Crystal  Space group  Theory  Remark  Calculated band gap [eV]  observed
InIrS  Pmn2₁, orthorhombic  hybrid DFT (HSE06)  -  1.1  -
RbBeNbO₄  I4̄, tetragonal  hybrid DFT (HSE06)  -  5.8  -
defect chalcopyrite cadmium gallium telluride  -  DFT (r2SCAN)  -  1.6  -
MgTiCo₄B₄  P4/mmm, tetragonal  DFT (r2SCAN)  -  0.0  -
perovskite mercury titanate  R3̄c, rhombohedral  DFT (PBE)  -  1.4  -
sodium octafluoroprotactinate  I4/mmm, tetragonal  hybrid DFT (HSE06)  -  6.6  -
LiSmS₂  R3̄m, rhombohedral  r²SCAN+rVV10  4f levels left out  2.1  -
GeBrCl  R3̄, rhombohedral  r²SCAN+rVV10  -  3.5  -
NaVWO₆  P312, trigonal  hybrid DFT (HSE06)  -  3.3  -
Rb₃Sb₂Br₉  P3̄m1, trigonal  hybrid DFT (HSE06)  -  2.4  optical gap 2.48 eV (at an unstated temperature)
LuPtGa  P6̄2m, hexagonal  DFT (r2SCAN)  -  0.0  -
Y₂ScBC₃  Cmcm, orthorhombic  DFT (r2SCAN)  -  0.0  -
ordered Ga₀.₂₅Al₀.₇₅As  P4̄m2, tetragonal  HSE06 with spin-orbit coupling  -  1.9  Ga0.25Al0.75As (alloy, F-43m): band gap 2.0 eV (300 K, indirect, Schottky barrier photoresponse)
KPN₂  I4̄2d, tetragonal  DFT (r2SCAN)  -  4.4  -
Y6NiI10  P-1  DFT (PBE)  -  0.5  -
HgSb₂O₆  P3̄1m, trigonal  DD-r²SCANH with spin-orbit coupling  -  3.0  -
HgTi₂N₂Cl₄  P2₁/c, monoclinic  hybrid DFT (HSE06)  -  1.6  -
Cs2BiCl6  P-3m1  DFT (r2SCAN)  -  0.0  -
CuBe2Cr3O12  C2  DFT (PBE)  -  0.0  -
Sr₂NbMoO₆  I4/m, tetragonal  HSE06+D3  -  1.2  -
SrLa₂Si₂O₈  R3̄m, rhombohedral  hybrid DFT (HSE06)  -  5.5  -
lead chloroiodide  Pnma, orthorhombic  hybrid DFT (HSE06)  -  3.5  -
Rb2PtSbAs  Pnma  hybrid DFT (HSE06)  -  1.7  -
BaCu₂ZrSe₄  C2/m, monoclinic  DD-r²SCANH with spin-orbit coupling  -  0.6  -